Computed values

Crystal	Space group	Functional	Remark	Volume [Å³ per atom]	lab value
YTiSi	#129	PET-OMat-S (machine-learned potential)	-	20.6	-
Ga3AlAs3N	#6	DFT (PBEsol)	-	19.4	-
MgCd3O4	#156	AM05	-	15.4	-
In3AlGa2P3As3	#8	DFT (PBEsol)	-	24.0	-
Zr2SnMoTe8	#10	rVV10	not the ground state	31.4	-
In2AlGaN4	#156	DFT (PBEsol)	-	13.2	-
Se	C2	DFT (LDA)	-	22.8	Se (P21/c): volume = 28.47 Å³/atom (173 K, diffraction)
scheelite-type BaWO4	#88	SevenNet-0 (machine-learned potential)	-	17.6	-